A 2D sheet of BiSb3S6 was studied in PBE+D3(BJ) (remark: doubtful: it includes the strain energy of another functional's geometry), where its alloy formation energy referenced to the corresponding Sb2S3 and Bi2S3 sheets equals -1.628 meV/atom. Within optB88-vdW, a 2D sheet of monoclinic ordered HfSe1.5Te0.5 [No. 8] (number of layers: 2) (remark: doubtful) is found to have a work function Φ of 5.14 eV. trigonal ordered In0.5Ga0.5BPSb [No. 156] was studied in DFT (LDA), where its lattice constant a equals 3.781 angstrom and its c-axis length equals 25.57 angstrom. Within DFT-PBEsol, a neutral Vac_N center (site 3 of 8) in monoclinic ordered Sn0.5Ge1.5SiN4 [No. 6] (42-atom simulation cell, with respect to the elemental phases) is found to have a formation enthalpy of 4.32 eV. a cubic Au3Cu(111) slab [No. 221] (9.2 Å thick) was studied in DFT-r2SCAN (remark: doubtful: it includes the strain energy of another functional's geometry), where its surface energy γ equals 0.93 J/m^2. an ilmenite-type NbLiO3(10-11) slab [No. 148] (8.7 Å thick) was studied in vdW-DF2, where its ionization potential equals 7.58 eV. Within DFT-r2SCAN, a N_C center in tetragonal Ti3C2F [No. 115] (N doping level: 25%) is found to have a DOS within ~0.4 eV of E_F of 0.622 states/eV per atom. A P_C center (site 2 of 6) in trigonal TiSiC2 [No. 156] (sublattice concentration 1/24) was studied in PET-OMat-S (machine-learned potential), where its ΔE_sub equals 0.52 eV. Within LAK, a neutral B_i center in monoclinic MoW2TaSi8 [No. 10] (24-atom simulation cell, with respect to the elemental phases) (remark: doubtful: it includes the strain energy of another functional's geometry) is found to have a formation enthalpy of 1.54 eV. trigonal LuF3 [No. 164] was studied in DFT-PBEsol, where its calculated band gap equals 6.50 eV. Within DFT-PBE, Zr3SnSi4S2O14 [Pm] is found to have an electron effective mass m* of 0.77 m_e. Within rev-vdW-DF2, a rhombohedral AlBN2(11-20) slab [No. 160] (7.2 Å thick) (remark: doubtful: it includes the strain energy of another functional's geometry) is found to have a surface energy γ of 1.44 J/m^2. Within DFT-PBE, a cubic NiTiSi(110) slab [No. 216] (5.9 Å thick) (remark: doubtful: it includes the strain energy of another functional's geometry) is found to have a surface energy γ of 2.37 J/m^2. Within WC, a Sn_Pd center (site 4 of 4) in monoclinic Hg3Pd7Ba2O14 [No. 12] (sublattice concentration 1/7) (remark: doubtful: it includes the strain energy of another functional's geometry) is found to have a ΔE_sub of -0.71 eV. orthorhombic SnIn2Ag7Au2 [No. 38] was studied in PET-MAD-S 1.6 (machine-learned potential), where its transverse acoustic velocity v_T in polycrystalline form equals 1.247 km s⁻¹ and its Debye temperature (elastic) equals 157.2 K. a 2H-AlAgO2(11-20) slab (5.8 Å thick) was studied in HSE06@PBE, where its calculated band gap equals 2.87 eV. In experiments on bulk AlAgO2 (Pna21), the band gap is 2.95 eV (powder). A 2D sheet of hexagonal BN [No. 187] (number of layers: 4) was studied in DFT (LDA), where its calculated band gap equals 4.19 eV. When BN (P-6m2) is measured, the optical gap is 6.1 eV (film, 1 layer, 10 K, deep-UV reflectance and photoluminescence). nitratine (NaNO3) was studied in r2SCAN+D3(BJ)-ATM, where its calculated width of the largest electronic gap close to E_F equals 3.648 eV and its calculated energy gap between occupied and unoccupied states equals 3.648 eV. A Ge_Al center in trigonal AlGaInN3 [No. 156] (sublattice concentration 1/4) was studied in MACE-MPA-0 (machine-learned potential), where its ΔE_sub equals 2.57 eV. The (110) surface of rock-salt BaSe [Fm-3m] (9.3 Å film) was studied in DFT-PBEsol, where its EA equals 2.11 eV. In experiments on BaSe (cubic, Fm-3m), the electron affinity is 0.95 eV (298 K). Within DFT (LDA), a rhombohedral ordered In0.5Ga0.5As0.5Sb0.5(11-20) slab [No. 160] (4.3 Å thick) is found to have an ionization potential of 5.22 eV. triclinic ordered Si0.5Ge0.5CO4 [No. 1] was studied in rev-vdW-DF2 (remark: doubtful: it includes the strain energy of another functional's geometry), where its heat of formation equals -1.57 eV atom⁻¹. A N_O center in zinc-blende ZnO (N doping level: 6.25%) was studied in DFT-r2SCAN, where its lattice constant a equals 4.561 angstrom, its average distance from the impurity site to the 4 nearest atoms equals 1.936 angstrom and its per-atom volume change ΔV/V_0 equals -0.159 %. a trigonal ordered Ga0.75Al0.25As(11-20) slab [No. 156] (4.0 Å thick) was studied in DFT (LDA) (remark: doubtful: it includes the strain energy of another functional's geometry), where its surface energy γ equals 0.68 J/m^2.